First-principles data

lanthanum vanadate (I4_1/a) (external pressure of 1.5 GPa) was studied in r2SCANh+SOC, where its calculated band gap equals 4.39 eV. When LaVO4 (monoclinic monazite, P21/c) at ambient pressure is measured, the band gap is 3.5 eV (powder).
ZnIr2Ca2Si (P4mm) was studied in PET-MAD-S 1.6 (machine-learned potential), where its lowest optical phonon at the zone centre (negative if imaginary) equals 101.2 cm⁻¹.
Within r2SCAN, Hf3N4 (C2/m) is found to have a mean electronic relative permittivity of 8.544 and a long-wavelength refractive index (mean over directions) of 2.923.
Within LDA, SnRuHf (F-43m) is found to have an energy of formation of -0.31 eV per atom.